First-principles data

Calculations on TaPd2Ni (space group P4/mmm) (-3.6% biaxial strain in the (001) plane) with PBEsol yield a mean atomic volume of 13.6 A^3/atom. With PBEsol, we obtain for Zn2SiO4 (space group I-42m) an elastic constant C13 of 96.70 GPa, an elastic constant C33 of 129.8 GPa, an elastic constant C44 of 54.55 GPa, a Poisson's ratio (Voigt–Reuss–Hill average) of 0.351, a longitudinal sound speed in the polycrystalline material of 5.997 km s⁻¹ and a transverse sound velocity vt of the polycrystalline aggregate of 2.873 km s⁻¹. With rMS-RPBEl, we obtain for VAs4 (space group C2/c) (remark: doubtful: it includes the strain energy of another functional's geometry) an E_form of -0.13 eV atom⁻¹. Calculations on K2CaMgAs2 (space group P-4m2) with PBEsol (remark: without LO-TO splitting) yield a highest Γ-point phonon frequency of 255 cm⁻¹. With r²SCAN+D3(BJ)-ATM, we obtain for SbGaO3 (space group Pcca) a reciprocal of the direction-averaged inverse hole effective mass of 1.009 m_e. With SCAN, we obtain for Ti3Ru (space group Immm) a mean atomic volume of 15.5 A^3/atom. With PBEsol, we obtain for SrB2SiS6 (space group P1) (remark: doubtful) a reciprocal of the direction-averaged inverse hole effective mass of 1.341 m_e. With PBEsol, we obtain for CdSiP2 (space group I-42d) (-1.5% biaxial strain in the (001) plane, other dimensions held) a strain energy of 6.006 meV atom⁻¹ and a mean in-plane normal stress in the tension-positive convention of -2.983 GPa. Calculations on MgZnSe2 (space group R-3m) (+2% biaxial strain in the (0001) plane, other dimensions held) with PET-MAD-S 1.6 (machine-learned potential) yield a strain energy of 8.159 meV atom⁻¹ and a mean in-plane normal stress in the tension-positive convention of 3.174 GPa. Calculations on Sn2Ge2S3Se (space group Cm) (+2% biaxial strain in the (001) plane, other dimensions held) with PBEsol yield a strain energy of 6.189 meV atom⁻¹ and a mean in-plane normal stress in the tension-positive convention of 2.066 GPa. Calculations on K6F4BrCl (space group C2/m) with r2SCAN yield a ρ of 2.401 g cm⁻³, a mean nearest-neighbor separation of 2.688 Å, an a-axis lattice constant of 6.703 Å, a lattice parameter b of 13.43 Å, a c of 6.702 Å and a conventional unit-cell parameter β of 102.4 degrees. Calculations on Mg2Ta2O7 (space group C2/m) with HSEsol yield a computed bandgap energy of 5.59 eV. Calculations on W2IrAg (space group Pmmm) with WC yield an electronic DOS in a window of about ±0.2 eV centered on the Fermi energy of 0.545 states/eV per atom and a Fermi-surface average of vF of 4.611 10⁵ m/s. Calculations on CdHgZn2Te4 (space group Cm) (+2% uniaxial strain along [100], other dimensions held) with PBEsol yield a strain energy of 2.960 meV atom⁻¹ and a uniaxial stress (tension positive) of 1.515 GPa. Calculations on HfTiC2 (space group Pmmn) with LDA yield an electronic DOS in a window of about ±0.2 eV centered on the Fermi energy of 0.151 states/eV per atom. Calculations on LaAuPd2 (space group R3m) (on the lattice of LaAuCu2) with r2SCAN yield a frequency of the lowest Γ-point optical mode (negative values denote imaginary frequencies) of 55.96 cm⁻¹. Calculations on ScInAl2N4 (space group C2/m) (+1.6% biaxial strain in the (100) plane) with PBEsol yield a mean atomic volume of 10.3 A^3/atom. Calculations on Al3P2As (space group Imm2) (+1.5% biaxial strain in the (100) plane, other dimensions held) with PBEsol yield a mean nearest-neighbor separation of 2.407 Å, a minimum distance from P to its nearest neighbors of 2.397 Å and a distance from P to its farthest first-shell neighbor of 2.400 Å. Calculations on GaIn3As4 (space group Pmn21) with r2SCAN yield a computed min. direct gap of 0.275 eV. In experiments on GaIn3As4 (alloy, F-43m), the band gap is 0.57 eV (13 K, photoluminescence). With MACE-MPA-0 (machine-learned potential), we obtain for CsKTe (space group R-3m) a frequency of the lowest Γ-point optical mode (negative values denote imaginary frequencies) of 27.39 cm⁻¹. Calculations on Fe2MnPd (space group Cmmm) with PET-OMat-S (machine-learned potential) (remark: not the ground state) yield an E_form of 0.11 eV atom⁻¹. Calculations on RbNaAg4Au2S4 (space group C2/m) with SevenNet-l3i5 (machine-learned potential) yield a highest zone-center phonon frequency of the computed cell of 341.5 cm⁻¹. Calculations on In6GaSb2As5 (space group R3m) with r²SCAN0 yield a computed min. direct gap of 0.591 eV. Calculations on CsRbTeF6 (space group P3) (+0.5% biaxial strain in the (0001) plane) with SevenNet-l3i5 (machine-learned potential) yield a strain energy of 0.113 meV atom⁻¹ and a mean in-plane normal stress in the tension-positive convention of 0.180 GPa.